Formula, Symmetry, System, expt., Functional, Remark, Result
Ta3WC3, R3m, -, -, HISS, -, density of states within about 0.4 eV of the Fermi level 0.345 states/eV per atom
(001) PdSrSi surface, P213, 6.5 Å film, -, r2SCAN+rVV10, -, work function 3.37 eV
TiRuSi, Pnma, "(100) surface, 9.0 Å film", -, DFT (PBEsol), -, density of states within about 0.2 eV of the Fermi level 0.806 states/eV per atom
(110) InCuPdTi surface, F-43m, 4.4 Å film, -, DFT (PBEsol), -, density of states within about 0.2 eV of the Fermi level 0.968 states/eV per atom
AsS, C2/m, "antimony atom occupying a sulfur lattice site, 1 in 24", -, vdW-DF2, doubtful: it includes the strain energy of another functional's geometry, substitution energy 0.84 eV
SnAg5Sc6, -, "(001) thin film, about 7 Å thick ({110} on the underlying cubic axes), with Cu for the outermost Ag", -, HSEsol, doubtful, density of states within about 0.2 eV of the Fermi level 0.788 states/eV per atom
(11-20) GaCaLiF6 surface, P312, 5.1 Å film, -, sX-LDA, -, ionization energy 10.55 eV
Sc2GeSe4, R3m, "neutral Sc vacancy (site 1 of 2), 28-atom cell, from the pure elements", -, r2SCAN+D3(BJ), -, formation energy 6.19 eV
chalcopyrite AlAgTe2, -, "tin atom occupying a tellurium lattice site, 1 in 16", undoped AlAgTe2 (I-42d): band gap 2.27 eV, DFT-LDA, -, calculated widest gap near the Fermi level 0.475 eV; calculated gap between filled and empty levels 0.445 eV
PtNi2B, Cmcm, "(001) surface, 10.5 Å film", -, DFT (r2SCAN), -, surface energy 2.06 J/m2
Zr2VTe6, C2/m, "sheet, 2 layers", -, r2SCAN+rVV10, -, density of states within about 0.2 eV of the Fermi level 0.388 states/eV per atom; spin polarisation near the Fermi level 55.51 %; largest spin moment on one atom 1.910 μB
(10-10) Zn2Ni3Hf surface, P-3m1, 3.6 Å film, -, DFT (r2SCAN), -, calculated band gap 0.00 eV
VTi2HfN4, P4mm, "neutral antisite vanadium on the hafnium sublattice, 32-atom cell", -, DFT (r2SCAN), -, density of states within about 0.4 eV of the Fermi level 0.447 states/eV per atom; spin polarisation near the Fermi level 15.78 %; net spin moment of the cell 7.814 μB; largest spin moment on one atom 1.603 μB
In4Rh, P4/mmm, -, -, DFT (r2SCAN), -, formation energy -0.25 eV/atom
Nb3Ba2CsO10, P4/mmm, -, "a = 3.977, c = 15.579 Å (diffraction)", DFT (r2SCAN), -, lattice constant a 3.977 Å; lattice constant c 15.76 Å
NiAs-type TiS, -, "copper atom occupying a titanium lattice site, 1 in 18", -, hybrid DFT (HSE06), doubtful: it includes the strain energy of another functional's geometry, substitution energy 2.81 eV
Fe5Hf, F-43m, "neutral antisite hafnium on the iron sublattice (16-fold site), 24-atom cell", -, r2SCAN+rVV10, -, density of states within about 0.4 eV of the Fermi level 0.426 states/eV per atom; spin polarisation near the Fermi level -14.64 %; net spin moment of the cell 42.26 μB; largest spin moment on one atom 3.038 μB
Pd4Zr3Ge2Si2, C2/m, "antimony atom occupying a silicon lattice site, 1 in 6", -, DFT (r2SCAN), -, density of states within about 0.4 eV of the Fermi level 0.349 states/eV per atom
VMgSiO5, Cc, "neutral antisite silicon on the vanadium sublattice, 32-atom cell", -, SCAN, -, calculated widest gap near the Fermi level 1.059 eV; calculated gap between filled and empty levels 0.982 eV
EuIn4, -, "(110) film, about 9 Å thick", -, HISS, -, density of states within about 0.2 eV of the Fermi level 0.369 states/eV per atom; spin polarisation near the Fermi level -3.79 %; largest spin moment on one atom 7.047 μB
ZnMoZrHf, P4mm, -, -, vdW-DF-cx, -, density of states within about 0.4 eV of the Fermi level 0.856 states/eV per atom
HfIrSb, P-42m, -, -, PET-OMat-S (machine-learned potential), -, formation energy -0.68 eV/atom
BaAgCuSb2, P4/nmm, "(100) surface, 4.7 Å film", -, hybrid DFT (HSE06), -, density of states within about 0.2 eV of the Fermi level 0.318 states/eV per atom
ZnSnTe2, -, "neutral tin vacancy in a sheet, 36-atom cell", -, DFT (r2SCAN), -, calculated widest gap near the Fermi level 1.393 eV; calculated gap between filled and empty levels 0.000 eV